First-principles data

PBEsol+SOC run on Sc2SeTe2, 2D slab finished: calculated band gap Eg = 0.27 eV
GLLB-SC run on Si3GeSn2 in No. 119 finished: calculated band gap Eg = 0.57 eV
PBE0@PBE run on indium aluminum nitride In3AlN4 in No. 25 finished: calculated band gap Eg = 1.87 eV
HSE06@PBE run on Ga5AlN6 in P3m1, +1.6% biaxial strain in the (0001) plane finished: calculated band gap Eg = 3.29 eV
DFT-PBE run on iron platinum arsenide FePtAs in No. 189, -2.4% (0001) biaxial strain finished: calculated band gap Eg = 0.00 eV
PBE+D3(BJ) run on 2H-WSe2, +3% (0001) biaxial strain finished: calculated band gap Eg = 0.81 eV; vs experiment: unstrained WSe2 (P63/mmc): band gap = 1.16 eV (single crystal, indirect, photocurrent spectroscopy)
DFT-HSE06 run on barium tin titanium oxide Ba2SnTiO6 in No. 225, at 3 GPa finished: calculated band gap Eg = 4.75 eV
DFT-HSE06 run on barium zirconium titanium oxide Ba2ZrTiO6 in No. 123, shear strain of +2.25% between the [001] and [100] directions finished: calculated band gap Eg = 3.69 eV; vs experiment: unstrained Ba2ZrTiO6 (alloy, Pm-3m): band gap = 3.3 eV (diffuse reflectance)
rev-vdW-DF2 run on tungsten molybdenum oxide WMoO6 in No. 74, at 1.5 GPa (remark: doubtful: the gap is so narrow that the bands may be crossed or inverted) finished: calculated band gap Eg = 0.07 eV
DFT-PBEsol run on La2NiZnSb4 in P-4m2, at 4 GPa finished: calculated band gap Eg = 0.00 eV
PW91 run on Pd4Se3S5 in No. 146, -0.8% (0001) biaxial strain finished: calculated band gap Eg = 0.00 eV
r2SCAN+D3(BJ) run on rock-salt NaCl in No. 225 finished: calculated band gap Eg = 6.11 eV; vs experiment: band gap = 9.0 eV
rVV10 run on sodium platinum hydride Na2PtH6 in No. 225, +2% (001) biaxial strain finished: calculated band gap Eg = 3.34 eV
HSE06@PBE run on wurtzite CdS in No. 186 finished: calculated band gap Eg = 2.11 eV; vs experiment: band gap = 2.4 eV (greenockite)
DFT-PBE run on omega-phase Ti, +0.8% (11-20) biaxial strain finished: calculated band gap Eg = 0.00 eV; vs experiment: unstrained Ti (P63/mmc): band gap = 0 eV (a metal, no gap)
DFT-r2SCAN run on A15 V3Ga, shear strain of +1.12% between the [110] and [001] directions finished: calculated band gap Eg = 0.00 eV; vs experiment: unstrained V3Ga (β, Cr3Si type, Pm-3n): band gap = 0 eV (a metal, no gap)
DFT-r2SCAN run on tungsten molybdenum nitride W3Mo5N8 in No. 12, uniaxially strained by -2% along [001] finished: calculated band gap Eg = 0.00 eV
PBE+D3(BJ) run on bismuth telluride Bi2Te3 in No. 166, -1.5% (0001) biaxial strain finished: calculated band gap Eg = 0.32 eV; vs experiment: unstrained Bi2Te3 (rhombohedral tetradymite, R-3m): band gap = 0.15 eV (spectroscopy)
BLYP run on TiSn2SiO8 in No. 2, lattice fixed to that of TiSn2GeO8 finished: calculated band gap Eg = 1.74 eV
DFT (LDA) run on vaterite CaCO3 (Ama2 model), at 5 GPa finished: calculated band gap Eg = 3.95 eV
HSE06@PBE run on Sn2NBr, 2D slab, uniaxial ΔL/L0 = +0.8% along the in-plane direction orthogonal to a shortest lattice vector finished: calculated band gap Eg = 1.09 eV
DFT-PBEsol run on rock-salt InAs in No. 225 finished: calculated band gap Eg = 0.00 eV; vs experiment: InAs (cubic, F-43m): band gap = 0.35 eV (293 K)
GLLB-SC run on HfTiO4 in I-4m2, at 5 GPa finished: calculated band gap Eg = 4.38 eV; vs experiment: HfTiO4 (orthorhombic, Pbcn): optical gap = 3.42 eV (nanostructure, nanocrystalline sputtered film, allowed indirect transition, optical transmission)
revPBE+D3(BJ) run on barium boride BaB6 in No. 221, +1.5% (111) biaxial strain finished: calculated band gap Eg = 0.00 eV
PBEsol0 run on Zn2NCl in No. 156, -1% (0001) biaxial strain finished: calculated band gap Eg = 1.60 eV; vs experiment: unstrained Zn2NCl (Pna21): band gap = 3.21 eV
HSE06@PBE run on PbCdSe2 in R3m, at 1 GPa finished: calculated band gap Eg = 1.44 eV
DFT-r2SCAN run on indium gallium nitride InGaN2 in No. 160 finished: calculated band gap Eg = 0.40 eV; vs experiment: In0.5Ga0.5N (alloy, wurtzite, P63mc): band gap = 1.75 eV (film, 295 K, optical absorption)
optB86b-vdW run on WTaSe3Te in No. 156, under uniaxial strain of -2.4% in the [11-20] direction, other dimensions fixed finished: calculated band gap Eg = 0.00 eV
DFT-PBEsol run on magnesium cadmium mercury telluride MgCd2HgTe4 in No. 6, shear strain of +1.12% between the [010] and [100] directions finished: calculated band gap Eg = 0.77 eV
DFT-PBEsol run on Heusler ZnCo2Ge, lattice fixed to that of MnCo2Ge finished: calculated band gap Eg = 0.00 eV
GW (G0W0 from PBE) run on GeSiO4 in No. 65 finished: calculated band gap Eg = 5.54 eV
DFT-HSE06 run on A-type Gd2O3 finished: calculated band gap Eg = 5.49 eV; vs experiment: Gd2O3 (Ia-3): band gap = 5.4 eV (at an unstated temperature)